According to PBEsol, ordered Na₀.₅K₀.₅HO (Pm, monoclinic) has a volume of 13.2 Å3/atom. At the PBEsol level, CN₃Nb₂Ta₂ (I4/mmm, tetragonal) (at a pressure of 2.5 GPa) shows a volume of 10.5 Å3/atom. At the r2SCAN level, GaAl3N4 (P3m1) (+1.6% uniaxial strain along [0001]) shows a volume of 10.8 Å3/atom. At the GFN1-xTB (tight binding) level, Ga3AlP3As (Amm2) (-1.2% uniaxial strain along [100]) shows a volume of 22.3 Å3/atom. At the MACE-MPA-0 (machine-learned potential) level, AgAsClIn (R3m, rhombohedral) shows a volume of 28.9 Å3/atom. At the PBEsol level, CrNbN2 (P4/mmm) shows a volume of 9.7 Å3/atom. According to PBEsol, Fe₂Mo₂NbSc (Imm2, orthorhombic) has a volume of 14.9 Å3/atom. According to PET-MAD-S 1.6 (machine-learned potential), Co₂MoSi₂V (Pmn2₁, orthorhombic) has a volume of 12.0 Å3/atom. At the SevenNet-0 (machine-learned potential) level, GST124 (I4̄m2, tetragonal) shows a volume of 32.5 Å3/atom. At the LDA level, SSe₅TiZr₂ (Cm, monoclinic) (at a pressure of 2 GPa) shows a volume of 21.1 Å3/atom. Experimentally, O5PTa (P21/c) has a volume of 14.08 Å³/atom (diffraction). According to WC, O₅PTa (C2/c, monoclinic) has a volume of 12.7 Å3/atom. According to rev-vdW-DF2, MoReS₄ (P6̄m2, hexagonal) has a volume of 17.7 Å3/atom. According to PBE, Br₃Cs₄P₃ (Cm, monoclinic) has a volume of 53.0 Å3/atom. At the PBE level, Na3ScF2Cl4 (I4/mmm) shows a volume of 30.6 Å3/atom. When HgS (F-43m) is measured, the volume is 25.05 Å³/atom (diffraction). At the rev-vdW-DF2 level, mercuric sulfide (Cmcm, orthorhombic) shows a volume of 22.4 Å3/atom. According to bond-order (force field), ordered Zn₀.₅Cd₀.₅Te (P4̄m2, tetragonal) has a volume of 30.6 Å3/atom.